Calculated properties

In the lab, bulk AgMgSb (I-4c2) shows a band gap of 0.16 eV (estimate from experiment). Calculations on gamma-AgMgSb (110) (t_film = 6.9 Å) with GGA-PBEsol yield a calculated band gap of 0.00 eV.
With GGA-PBE, we obtain for Y3SeS2 [#71] (remark: doubtful: it includes the strain energy of another functional's geometry) a formation energy of -2.00 eV per atom.
With HSE, we obtain for ordered AlAs0.5Sb0.5 (11-20) [#160] (t_film = 12.7 Å) an ionization energy of 5.38 eV.
With GGA-PBEsol, we obtain for Ga2CaAs2 (11-20) [#166] (t_film = 4.0 Å) an ionization energy of 4.11 eV.
With WC, we obtain for a substitutional Ag impurity at the Mg site in Mg2BaP2 [#164] (1 out of 12) (remark: doubtful: it includes the strain energy of another functional's geometry) a substitution energy of 1.93 eV.
Calculations on Co4Rh [#71] with DFT-LDA yield a magnetic moment of 1.31 μB per atom.
Calculations on an ultrathin sheet of GeCrTe3 with GGA-PBEsol yield a largest spin moment on one atom of 2.877 μB.
With PBE+D3(BJ), we obtain for an ultrathin sheet of NbScS4 [#10] (1 monolayer) a cleavage energy of 0.48 J/m².
Calculations on a neutral Li interstitial defect in Sn2TiSe6 [#164] (36-atom supercell) with PBE+D3(BJ) yield a largest shift of a host atom of 0.168 Å.
With GGA-PBEsol, we obtain for TaTiSi4 (001) [#13] (t_film = 4.1 Å) a work function of 3.84 eV.
With GGA-PBEsol, we obtain for Co6FeMnSi8 [#146] a density of 6.693 g/cm³, a mean distance to the nearest neighbour of 2.284 Å, a lattice constant a of 6.233 Å, a lattice constant c of 15.24 Å, a mean distance from Fe to its 13 nearest neighbours of 2.523 Å and a mean distance from Mn to its 13 nearest neighbours of 2.524 Å.
With HSE06+D3(BJ), we obtain for ordered AlP0.2As0.8 (100) [#44] (t_film = 6.0 Å) a calculated band gap of 0.86 eV.